{"compound": "monoclinic HfZrTi2Si2Ge2", "space_group": "Pm", "system": "-3% (100) biaxial strain", "method": "revPBE", "density of states within about 0.4 eV of the Fermi level [states/eV per atom]": 0.397}
{"compound": "rhombohedral InGa4N5", "space_group": "R3m", "system": "+1.5% (0001) biaxial strain", "method": "DFT-LDA", "volume [Å³/atom]": 12.1}
{"compound": "hexagonal Cu2OSe", "space_group": "P-6m2", "method": "MACE-MPA-0 (machine-learned potential)", "remark": "without LO-TO splitting", "highest zone-center phonon frequency [cm-1]": 207}
{"compound": "alpha-quartz SiO2", "space_group": "P3221", "method": "DFT (PBE)", "volume [Å³/atom]": 13.3, "experimental value": "volume 12.56 Å³/atom (298 K, diffraction)"}
{"compound": "orthorhombic NbTiMoN3", "space_group": "Amm2", "system": "-0.8% (001) biaxial strain", "method": "optB88-vdW", "density of states within about 0.2 eV of the Fermi level [states/eV per atom]": 0.142, "energy relative to the unstrained cell [meV/atom]": 3.192, "mean in-plane stress, positive in tension [GPa]": -6.063}
{"compound": "orthorhombic CoTaSi2", "space_group": "Pnma", "method": "DFT (PBE)", "net magnetic moment [μB/atom]": 0.00}
{"compound": "LiRu6P4", "space_group": "P-6m2", "method": "r2SCAN meta-GGA", "volume [Å³/atom]": 13.5}
{"compound": "hexagonal IrCuAl6", "space_group": "P-6m2", "method": "MACE-MPA-0 (machine-learned potential)", "volume [Å³/atom]": 15.4}